First-principles data

| formula | space group | case | functional | result | expt. |
|---|---|---|---|---|---|
| SnGeSb<sub>4</sub>Se<sub>4</sub>Te<sub>4</sub> | - | free-standing 2D crystal | PBEsol | lattice constant a 4.122 Å; lattice constant b 7.162 Å; mean distance to the nearest neighbour 2.842 Å; height between the outermost atoms 10.68 Å | - |
| tantalum niobium tungsten silicide TaNbW<sub>2</sub>Si<sub>8</sub> | Cmm2 | ordered, space group Cmm2, 50% unlike pairs | PBEsol | lattice constant a 4.579 Å; lattice constant b 7.981 Å; lattice constant c 9.143 Å; density 8.609 g/cm³; mean distance to the nearest neighbour 2.632 Å | - |
| rock-salt SrO | Fm-3m | at 6 GPa | r2SCAN | lattice constant a 5.073 Å; density 5.271 g/cm³; mean distance to the nearest neighbour 2.537 Å; shortest distance from O to its first shell of neighbours 2.537 Å; longest distance from O to its first shell of neighbours 2.537 Å; change in volume -5.481 % | SrO (Fm-3m) at ambient pressure: a = 5.16 Å (diffraction); SrO (rock salt, Fm-3m) at ambient pressure: density 4.99 g/cm³ (300 K, X-ray density) |
| strontium lead titanium oxide SrPbTi<sub>2</sub>O<sub>6</sub> | P4/mmm | - | r2SCAN | lattice constant a 3.925 Å; lattice constant c 7.858 Å; density 6.673 g/cm³; mean distance to the nearest neighbour 2.121 Å | - |
| hafnium niobium carbide Hf<sub>3</sub>Nb<sub>3</sub>C<sub>4</sub> | P3m1 | - | r2SCAN | lattice constant a 3.216 Å; lattice constant c 15.79 Å; density 10.12 g/cm³; mean distance to the nearest neighbour 2.207 Å | - |
| Ge<sub>3</sub>Si<sub>5</sub>C<sub>5</sub>Sn<sub>3</sub> | P3m1 | -1% [1-100] uniaxial strain | rev-vdW-DF2 | lattice constant a 3.351 Å; lattice constant c 26.70 Å; density 4.920 g/cm³; mean distance to the nearest neighbour 2.081 Å; shortest distance from C to its first shell of neighbours 1.853 Å; longest distance from C to its first shell of neighbours 2.213 Å | - |
| gold gallium sulfide AuGaS<sub>3</sub> | Cc | - | PBEsol | lattice constant a 5.504 Å; lattice constant b 11.27 Å; lattice constant c 6.851 Å; density 6.120 g/cm³; mean distance to the nearest neighbour 2.360 Å; β of the conventional cell 112.0 ° | - |
| ordered In<sub>0.75</sub>Al<sub>0.25</sub>As | R3m | biaxially strained by -2.4% in the (0001) plane | PBEsol | lattice constant a 4.132 Å; lattice constant c 42.11 Å; density 5.369 g/cm³; mean distance to the nearest neighbour 2.539 Å; shortest distance from In to its first shell of neighbours 2.581 Å; longest distance from In to its first shell of neighbours 2.638 Å | - |
| niobium tungsten oxide Nb<sub>3</sub>WO<sub>8</sub> | P2/m | - | PBEsol | lattice constant a 4.942 Å; lattice constant b 2.817 Å; lattice constant c 9.900 Å; density 7.117 g/cm³; mean distance to the nearest neighbour 1.994 Å; β of the conventional cell 90.23 ° | - |
| ordered Hf<sub>0.125</sub>Ti<sub>0.875</sub>N | P2/m | biaxially strained by -1% in the (100) plane | PBEsol | lattice constant a 5.238 Å; lattice constant b 2.974 Å; lattice constant c 9.860 Å; density 6.868 g/cm³; mean distance to the nearest neighbour 2.095 Å; shortest distance from Ti to its first shell of neighbours 2.083 Å | - |
| Ti<sub>3</sub>Ta<sub>3</sub>Ru<sub>4</sub>Cu<sub>2</sub> intermetallic | P-3m1 | biaxially strained by -1.2% in the (0001) plane | r2SCAN | lattice constant a 4.324 Å; lattice constant c 10.92 Å; density 11.44 g/cm³; mean distance to the nearest neighbour 2.642 Å; shortest distance from Ti to its first shell of neighbours 2.616 Å; longest distance from Ti to its first shell of neighbours 3.125 Å | - |
| hafnium niobium oxide HfNb<sub>3</sub>O<sub>8</sub> | Immm | biaxially strained by -0.8% in the (001) plane | r2SCAN | lattice constant a 6.007 Å; lattice constant b 6.760 Å; lattice constant c 6.989 Å; density 6.847 g/cm³; mean distance to the nearest neighbour 2.011 Å; shortest distance from Nb to its first shell of neighbours 1.958 Å | - |
| V$_4$ZnCoO$_8$ | I$\bar{4}$, tetragonal | - | PBE+U | lattice constant a 6.085 Å; lattice constant c 8.476 Å | - |
| YSc4N5 | Immm | -1% biaxial strain in the (100) plane | PBE | lattice constant a 3.263 Å; lattice constant b 4.570 Å; lattice constant c 16.11 Å; density 4.683 g/cm³; mean distance to the nearest neighbour 2.253 Å; shortest distance from Sc to its first shell of neighbours 2.239 Å | - |
| manganese tin arsenide MnSnAs | Fddd | - | PBE | lattice constant a 5.026 Å; lattice constant b 9.409 Å; lattice constant c 18.39 Å | - |
| calcium iron oxide CaFe<sub>2</sub>O<sub>4</sub> | Cmcm | +2% [001] uniaxial strain | PBEsol | lattice constant a 3.041 Å; lattice constant b 9.536 Å; lattice constant c 9.927 Å; density 4.979 g/cm³; mean distance to the nearest neighbour 2.001 Å; shortest distance from O to its first shell of neighbours 1.906 Å | unstrained CaFe2O4 (Pnma): density 4.68 g/cm³ |